Simulation summary

Experiment gives Cu1 O1 (C2/c) a volume of 10.13 Å³/atom (diffraction).
Q: What does GGA-PBEsol give for Cu1 O1 (P4₂/mmc)?
A: The volume is 10.8 Å³ per atom.

Measurements on unstrained CoGa (Pm-3m) find a volume of 11.98 Å³/atom (diffraction).
Task: estimate the r²SCAN-L result for B2 CoGa (Pm3̄m) (+1.2% uniaxial strain along [001]).
Answer: volume 11.6 Å³ per atom

Q: What does GGA-PBEsol give for F6 In1 Sb1 (R3̄)?
A: The volume is 17.2 Å³ per atom.

Q: What does rev-vdW-DF2 give for 1T-NbS₂ (-1% uniaxial strain along [11-20])?
A: The volume is 18.8 Å³ per atom.

Q: What does r²SCAN give for Hf3Zr3FeBi2 (P-62m)?
A: The volume is 21.7 Å³ per atom.

Q: What does PET-OMAD-S (machine-learned potential) give for Hf3 N6 Sc2 Y1 (C2/m) (+2% biaxial strain in the (010) plane)?
A: The volume is 12.1 Å³ per atom.

Q: What does HSE give for Al4 Cu1 Ir2 Ni1 (Amm2)?
A: The volume is 13.0 Å³ per atom.

Task: estimate the r²SCAN+SOC result for PtAg15 (P-6m2).
Answer: volume 17.1 Å³ per atom

Q: What does r²SCAN give for Ni1 Ta7 (I4/mmm)?
A: The volume is 17.2 Å³ per atom.

Q: What does CAM-B3LYP give for Bi1 I1 Sr2 (R3̄m)?
A: The volume is 41.7 Å³ per atom.

Q: What does CHGNet 0.3.0 (machine-learned potential) give for Hg1 Mg4 Pb1 Se4 Te2 (Cm) (+1.5% biaxial strain in the (010) plane)?
A: The volume is 31.4 Å³ per atom.

Task: estimate the r²SCAN+SOC result for YZr8 (P6/mmm).
Answer: volume 24.0 Å³ per atom